DFT results

compound & symmetry & system & method & remark & result & experimental value \\
\hline
NaBe4As3 & R-3m & - & PBEsol & - & C$_{13}$ 19.26 GPa; C$_{33}$ 99.42 GPa; C$_{44}$ 27.94 GPa; VRH Poisson's ratio 0.222; longitudinal sound velocity v$_{l}$ (polycrystalline) 5.591 km s⁻¹; polycrystalline transverse sound velocity 3.343 km s⁻¹ & - \\
intermetallic Sm$_2$ZnAl & P4/mmm & - & LDA & - & near-Fermi-level density of states (DOS, window half-width ≈ 0.2 eV) 5.506 states/eV per atom; average band velocity magnitude at E$_{F}$ 0.590 10⁵ m/s; spin polarization around the Fermi energy 89.07 %; maximum local spin moment 5.638 Bohr magnetons & - \\
Cu$_{5}$W & R32 & - & PBEsol+SOC & - & maximum local spin moment 0.179 Bohr magnetons; largest single-atom μ$_{orb}$ (magnitude) 0.024 Bohr magnetons & - \\
TiWCN & Amm2 & - & PBEsol & - & net magnetic moment μ 0.05 μB per atom & - \\
Mg$_{5}$S$_{2}$Se$_{2}$Te & R3m & - & HSE06 & - & E$_{form}$ -1.37 eV atom⁻¹ & - \\
Sc$_{2}$SeSn & R-3m & - & PBEsol & - & E$_{form}$ -1.15 eV atom⁻¹ & - \\
body-centered cubic Mo & - & under biaxial strain of +1.6% in the (111) plane & r²SCAN & - & near-Fermi-level density of states (DOS, window half-width ≈ 0.2 eV) 0.573 states/eV per atom; average band velocity magnitude at E$_{F}$ 8.251 10⁵ m/s; direction-averaged Drude plasma frequency 8.461 eV; basal-plane Drude plasma energy ħω_p 8.454 eV; c-axis Drude plasma frequency 8.475 eV; direction-averaged ρλ 6.405 10⁻¹⁶ Ω m² & Mo (Im-3m): product of resistivity and mean free path 6.2 10⁻¹⁶ Ω m² (film, 295 K, by Fuchs' model, Fuchs-Sondheimer fit of resistivity against thickness); unstrained Mo (Im-3m): plasma energy 7.2 eV (295 K, Drude fit), plasma energy 7.5 eV, plasma energy 7.46 eV (Drude fit by eye to infrared optical constants) \\
Cd$_{2}$HgTe$_{4}$Zn & Pmm2 & - & Stillinger-Weber (force field) & - & polycrystalline transverse sound velocity 1.700 km s⁻¹; Debye temperature (elastic) 177.8 K & - \\
Cu$_{2}$In$_{2}$STe$_{3}$ & C2 & - & r²SCAN & - & bulk modulus B 54 GPa & - \\
CdMgS$_{4}$Zn$_{2}$ & Cm & - & PBEsol & - & ⟨ε$_{∞}$⟩ 5.612; directionally averaged long-wavelength refractive index 2.369 & - \\
Al$_{4}$AsS$_{3}$ & I4/mmm & uniaxially strained by +3.6% along [001] & HSEsol & - & min. optical phonon freq. at Γ (imag. as negative) -117.0 cm-1 & - \\
Ca$_{2}$CdTe$_{3}$ & P-3m1 & - & SCAN+rVV10 & - & E$_{form}$ -1.30 eV atom⁻¹ & - \\
AuSb & I4/mmm & - & r²SCAN & - & lattice parameter along the a axis 3.978 Å; length of lattice vector c 11.94 Å; mass density 11.20 g/cc; mean nearest-neighbour (NN) spacing 2.813 Å & - \\
MnPt$_{4}$ & I4/m & - & HSE06 & not the ground state & near-Fermi-level density of states (DOS, window half-width ≈ 0.2 eV) 0.419 states/eV per atom; spin polarization around the Fermi energy -38.84 %; G$_{H}$ 80.67 GPa; Hill-averaged Young's modulus 215.8 GPa; C$_{11}$ 313.6 GPa; C$_{12}$ 161.5 GPa & - \\
CHfN$_{2}$Ta$_{2}$ & I4mm & - & PBEsol & - & ρλ figure of merit for basal-plane transport 5.628 10⁻¹⁶ Ω m²; ρλ product along [001] 42.01 10⁻¹⁶ Ω m²; VRH Poisson's ratio 0.273; longitudinal sound velocity v$_{l}$ (polycrystalline) 6.034 km s⁻¹; polycrystalline transverse sound velocity 3.373 km s⁻¹; Debye temperature (elastic) 502.6 K & - \\
Pd2InGa & Fm-3m & on the lattice of Pd2InAl & SCAN & - & near-Fermi-level density of states (DOS, window half-width ≈ 0.2 eV) 0.359 states/eV per atom; average band velocity magnitude at E$_{F}$ 9.501 10⁵ m/s & - \\
LaLuNb$_{2}$S$_{8}$ & I-4 & - & PET-OMAD-S (machine-learned potential) & - & highest Gamma-point phonon wavenumber of the calculated cell 402.5 cm-1 & - \\
TiNbC & R-3m & - & HSE06 & - & average volume per atom 13.5 A^3/atom & - \\
Cd$_{2}$MgTe$_{6}$Zn$_{3}$ & P1 & - & PBEsol & - & m$_{h}$* (harmonic average over directions) 0.202 m₀; G$_{H}$ 17.55 GPa; Hill-averaged Young's modulus 46.50 GPa; highest Gamma-point phonon wavenumber of the calculated cell 260.5 cm-1; ΔE$_{mix}$ vs. Cc CdZn$_{2}$Te$_{3}$ and Cc CdMg$_{2}$Te$_{3}$ 5.825 meV/atom; VRH Poisson's ratio 0.325 & - \\
AgCu$_{2}$Zn & P4/mmm & - & rMS-RPBEl & - & near-Fermi-level density of states (DOS, window half-width ≈ 0.2 eV) 0.280 states/eV per atom; average band velocity magnitude at E$_{F}$ 10.56 10⁵ m/s & - \\
Ca$_{2}$Rh & I4/mmm & - & r²SCAN & - & room-temperature resistivity 5.1 μΩ·cm & - \\
In3Al2AsSb4 & R3m & -1% biaxial strain in the (10-10) plane & SevenNet-0 (machine-learned potential) & - & average volume per atom 32.2 A^3/atom & - \\
ordered Ba$_{0.5}$Sr$_{0.5}$Mg$_{2}$ & Imm2 & - & HSE06 & - & near-Fermi-level density of states (DOS, window half-width ≈ 0.2 eV) 0.699 states/eV per atom & - \\
full-Heusler AlCo$_{2}$Mn & - & under biaxial strain of +1.2% in the (111) plane & CHGNet 0.3.0 (machine-learned potential) & - & min. optical phonon freq. at Γ (imag. as negative) 159.8 cm-1 & - \\